First-principles data

* YMn2Ge2 (I4/mmm, #139): r2SCAN DOS within ~0.4 eV of EF 0.487 states/eV per atom, spin polarisation near the Fermi level -41.94 %, largest atomic spin magnetic moment 3.813 μB [experimental value: ordered moment = 2.23 μB (for Mn, 2 K, neutron powder diffraction)]
* filled skutterudite SrRu4Sb12: LDA DOS within ~0.4 eV of EF 0.665 states/eV per atom
* Ba2Mn3As2O2 (100) (I4/mmm, #139), 7.8 Å thick: HSE06 (remark: not the ground state) DOS within ~0.2 eV of EF 0.197 states/eV per atom, spin polarisation near the Fermi level 53.65 %, largest atomic spin magnetic moment 4.121 μB
* SmOF (Pnma), (010) surface, 5.6 Å film: PBEsol largest atomic spin magnetic moment 4.979 μB
* Ru5Ni (R32, #155): PET-OMat-S (machine-learned potential) elastic stiffness constant C44 119.2 GPa, Poisson's ratio from the Hill-averaged bulk and shear moduli 0.287, longitudinal sound velocity vl (polycrystalline) 6.307 km s⁻¹, vt (polycrystal) 3.449 km s⁻¹, ΘD (elastic) 483.0 K
* Y3Cu2Zn4, film with its surfaces parallel to the (001) planes, film thickness ~8 Å, plane indexed on the ordered lattice, Sc replacing the outermost Y atoms: HSE12s calculated Eg 0.0 eV
* NaAcPo2 (R-3m): PBEsol average electron effective mass 0.39 m0
* K2Mg2AsBi (P4mm, #99), Ca_Mg, 1/8 substitution: r2SCAN energy of substitution -0.6 eV
* PdTe2 (P-3m1, #164), Si_Pd, 1/9 substitution: PBEsol DOS within ~0.4 eV of EF 0.432 states/eV per atom
* ZrTiAs2TeSe (Imm2, #44): PBEsol mean atomic volume 20 Å3/atom
* Sc2ZrNi4Si4 (Immm, #71), Pb_Si (6-fold site), 1/16 substitution: r2SCAN+rVV10 energy of substitution 2.7 eV
* TaMoC2 (P-3m1, #164), neutral v_Mo, 36-atom supercell: r2SCAN DOS within ~0.4 eV of EF 0.555 states/eV per atom
* Fe2ZnAl (P4/mmm, #123), neutral v_Zn, 32-site supercell, all Δμ = 0 relative to the elemental phases: HSE06 (remark: doubtful: it includes the strain energy of another functional's geometry) defect formation enthalpy ΔHf 1.4 eV
* V2W4CN5 (P3m1, #156), S_N (site 5 of 5), doped with 20% sulfur: LDA DOS within ~0.4 eV of EF 0.376 states/eV per atom
* Pb3Sn2S3TeSe (Cm): WC (remark: doubtful: it includes the strain energy of another functional's geometry) mixing energy relative to Pb3Sn2S3Se2 and Pb3Sn2S3Te2 in the R3m structure 5.144 meV per atom
* CaScB4 (P6/mmm, #191): rMS-RPBEl DOS within ~0.4 eV of EF 0.217 states/eV per atom